Computed values

## monoclinic Rh2In5 in C2/m
r2SCAN results
cell volume per atom: 20.4 Å³ per atom

## tetragonal SrInAlTe4 in P4/nbm
HSE06 results
calculated minimum direct energy gap: 1.75 eV
calculated E_gap with SO coupling: 1.30 eV

## triclinic Sr12HgCo5Si12O42 in P1
r2SCANh results
calculated E_gap with SO coupling: 3.17 eV
density ρ: 4.21 g/cm^3
energy relative to competing phases: 22 meV per atom

## monoclinic GdNiO2 in C2/m
HSE06 results
cell volume per atom: 16.1 Å³ per atom

## tetragonal NiPtSn4 in P4/mmm
r2SCAN results
total magnetic moment per atom: 0.00 μ_B/atom

## ZnMn2S4 in Fd-3m, (100) surface
r2SCAN results
surface energy per unit area: 0.45 J/m^2

## monoclinic Pd6CuSb in C2/m
r2SCAN results
density ρ: 11.28 g/cm^3
energy relative to competing phases: 18 meV per atom
cohesive energy per atom: 4.13 eV atom⁻¹
DOS at the Fermi level: 0.41 per eV per atom

## monoclinic KLuGe2O6 in C2/c
r2SCAN results
density ρ: 5.41 g/cm^3
energy relative to competing phases: -7 meV per atom
cohesive energy per atom: 5.44 eV atom⁻¹

## Mn4Co5Ga in R-3m
r2SCAN results
remark: the magnetic order is undecided
maximum atomic magnetic moment μ_max: 3.16 μB
μ_0M_s: 0.00 T
unsigned degree of spin polarisation at E_F: 0.00 %
energy by which FM order is favored over the best competing order: -2 meV per magnetic atom

## AgHg2InS4 in Cm
r2SCAN+rVV10 results
cell volume per atom: 24.9 Å³ per atom

## M-yttrium tantalate in C2/c
HSE06 results
cell volume per atom: 12.2 Å³ per atom
experiment: YTaO4 (P2/c): volume = 12.21 Å³/atom (diffraction)

## orthorhombic Ga2SnO4 in Ama2, Cl_{i}
r2SCAN, against HSE06's band edges results
donor energy level below the bottom of the conduction band: 2.36 eV
E_A − E_V: 1.81 eV
distance of the deepest charge transition level from the closer band edge: 1.81 eV

## rhombohedral Zr4CN3 (01-18) surface in R-3m, slab: large
RPBE results
energy of adsorption of CO (GGA-RPBE): -0.49 eV

## hexagonal HfZr2 (21-30) surface in P6/mmm
r2SCAN results
work function: 3.80 eV

## Fe3Co2 in I4/mmm, (103) surface
r2SCAN results
surface energy per unit area: 2.84 J/m^2

## Rh2SnBi in P-6m2, (10-10) surface
the study of adsorption in BEEF-vdW (on RPBE's structures) results
BEEF-vdW ensemble spread of the H* binding energy: 0.09 eV
Bayesian error estimate for the OOH adsorption energy (BEEF-vdW): 0.22 eV
Bayesian error estimate (BEEF-vdW) for the difference in hydrogen and OOH adsorption energies: 0.20 eV